First-principles data

| formula | symmetry | method | remark | result | expt. |
|---|---|---|---|---|---|
| alpha-MoSi2 | I4/mmm | r2SCAN+rVV10//rev-vdW-DF2 | - | energy of formation -0.49 eV per atom | formation enthalpy -132 kJ/mol (298 K, Knudsen effusion) |
| hexagonal dipalladium silicide | - | optB88-vdW//rev-vdW-DF2 | counts from a falsely ferromagnetic state of an element | energy of formation -0.60 eV per atom | formation enthalpy -240.2 kJ/mol, or -0.8297 eV/atom |
| L10 PdZn | P4/mmm, no. 123 | rev-vdW-DF2 | not checked against measurements; counts from a falsely ferromagnetic state of an element | energy of formation -0.57 eV per atom | - |
| WOCl4 | I4 | optB88-vdW//rev-vdW-DF2 | not checked against measurements; has imaginary modes | energy of formation (from solid W and O₂ gas and Cl₂ gas) -1.45 eV per atom | - |
| B82-Zr2Al | P63/mmc | rev-vdW-DF2 | - | energy of formation -0.37 eV per atom | - |
| rhombohedral vanadium(III) iodide | R-3, no. 148 | RPBE//rev-vdW-DF2 | not checked against measurements; open d shells are described poorly without a U | energy of formation (from solid V and I₂ gas) -0.50 eV per atom | - |
| O1-cobalt(IV) oxide | P-3m1, no. 164 | optB88-vdW//rev-vdW-DF2 | not checked against measurements; has imaginary modes; open d shells are described poorly without a U | energy of formation -1.07 eV per atom | - |
| titanium disilicide | Fddd, no. 70 | RPBE on rescaled r2SCAN geometries | - | energy of formation -0.52 eV per atom | formation enthalpy -170 kJ/mol (give or take 0.029, by high-temperature calorimetry) |
| iridium monoboride | Cmcm, no. 63 | rev-vdW-DF2 | not checked against measurements | energy of formation -0.20 eV per atom | - |
| CrB-type nickel monoboride | - | r2SCAN+rVV10//rev-vdW-DF2 | not checked against measurements | energy of formation -0.25 eV per atom | formation enthalpy -46 kJ/mol, or -0.2384 eV/atom (quoted from thermochemical reference data) |
| C36 NbZn2 | P63/mmc | optB88-vdW//rev-vdW-DF2 | not checked against measurements | energy of formation -0.14 eV per atom | - |
| Zr3Si | P42/n, no. 86 | r2SCAN+rVV10//rev-vdW-DF2 | - | energy of formation -0.62 eV per atom | formation enthalpy -52 kcal/mol (single crystal, 298.15 K) |